MgAl2 (Fd-3m, cubic), neutral antisite Al on the Mg sublattice, supercell size: 48 atoms, chemical potential limit: Mg-rich | SCAN (remark: doubtful: it includes the strain energy of another functional's geometry) | formation energy 0.39 eV
Ga5N2P2As (R3m, rhombohedral) | PET-OMAD-S (machine-learned potential) | elastic constant C44 43.99 GPa | Poisson's ratio (Hill average) 0.284 | Vickers hardness (empirical estimate) 7.327 GPa | longitudinal speed of sound in a polycrystal 5.640 km/s | transverse speed of sound in a polycrystal 3.096 km/s | elastic Debye temperature 400.9 K
Pt3In7 (Im-3m, cubic) | r²SCAN (remark: doubtful) | density of states within about 0.4 eV of the Fermi level 0.271 states/eV per atom
CuGaSTe (R3m), neutral Te-on-S antisite, 28-atom cell | GGA-PBEsol | mean outward shift of the defect site's first shell of neighbours 0.233 Å | largest shift of a host atom 0.252 Å
AlGa2N3 (Imm2), (100) surface, 7.9 Å film | GGA-PBEsol | ionization potential 5.70 eV
Ir2GeSi (P21, monoclinic) | SevenNet-l3i5 (machine-learned potential) | volume 14.9 Å³ per atom
Sc5AlN6 (C2/m, monoclinic), Hf-on-Sc substitution (site 1 of 3), 1/15 substitution | PW91 (remark: doubtful: it includes the strain energy of another functional's geometry) | substitution energy -0.32 eV
ZrTiH4 (C2/m), neutral C interstitial, 24-atom cell, from the pure elements | r²SCAN | formation energy 1.64 eV
Li2HfMoO6 (R3, rhombohedral), W-on-Mo substitution, 1/4 substitution | PET-OMAD-S (machine-learned potential) | substitution energy -1.05 eV
ZrSnSe4 (P2/m, monoclinic) | optB88-vdW | density of states within about 0.2 eV of the Fermi level 0.242 states/eV per atom
Li4GeSiS6 (Cm, monoclinic) | MACE-MPA-0 (machine-learned potential) | shear modulus (Hill average) 16.17 GPa | Young's modulus (Hill average) 41.71 GPa | Poisson's ratio (Hill average) 0.290 | longitudinal speed of sound in a polycrystal 5.011 km/s | transverse speed of sound in a polycrystal 2.726 km/s | elastic Debye temperature 331.3 K
Li2AgAlN2(100) slab (Pmn21, orthorhombic), thickness t = 9.7 Å | PET-OMat-S (machine-learned potential) (remark: doubtful: the cells may differ in a second way, such as a distortion that only some of them made, so their differences needn't come from the stated change) | surface energy 0.16 J/m²
GeBi2Te4 (R-3m, rhombohedral), atomically thin sheet, number of layers: 2 | LDA | cleavage energy 0.29 J/m²
spinel CdCr2S4 (Fd-3m) | PBE+U | largest spin moment on one atom 3.120 μB [expt.: ordered moment = 3 μB (normal cubic spinel, single crystal, for Cr, 2 K, SQUID magnetometry)]
Ge2Si3C3Sn2 (R3m, rhombohedral), As-on-Sn substitution (3-fold site), 1/8 substitution | GGA-PBE | lattice constant a 3.612 Å | lattice constant c 45.24 Å | mean distance from the doped site to its 3 nearest neighbours 2.117 Å | change in volume per atom -0.757 %
Ga3AlAs4 (P-4m2, tetragonal), neutral Ga vacancy (site 1 of 2), in-plane strain: +1% biaxial, plane: (001), cell size: 32 atoms, μ_i = μ_i(pure element) | PET-OMAD-S (machine-learned potential) | formation energy 3.23 eV
CaF2-type NiSi2, Bi-on-Si substitution, 6.25% Bi doping | LDA | lattice constant a 5.463 Å | mean distance from the doped site to its 4 nearest neighbours 2.502 Å | change in volume per atom 5.828 %
cubic ZnS(110) slab, thickness t = 5.8 Å | GGA-PBE | mean distance to the nearest neighbour 2.300 Å | distance between the film's outermost nuclei 4.087 Å | shortest distance between two atoms 2.274 Å
Ge2N2O (Cmc21, orthorhombic) | PBE+D3(BJ) (remark: doubtful: it includes the strain energy of another functional's geometry) | formation energy -0.53 eV per atom
wurtzite MgTe (P63mc), (11-20) surface, 6.9 Å film | r²SCAN | surface energy 0.38 J/m²
SiAl2 (P-3m1, trigonal), neutral Si vacancy, calculated in a cell of 27 atoms | WC | density of states within about 0.4 eV of the Fermi level 0.416 states/eV per atom
W2ReO9 (P-3m1, trigonal) | GGA-PBEsol | density of states within about 0.4 eV of the Fermi level 0.140 states/eV per atom
BiSbSe3 (R3m), sheet, 1 layer | LDA | electron affinity 5.28 eV
LuN (I4/mmm, tetragonal), at a (001) biaxial strain of -0.8% | GGA-PBE | density of states within about 0.4 eV of the Fermi level 0.047 states/eV per atom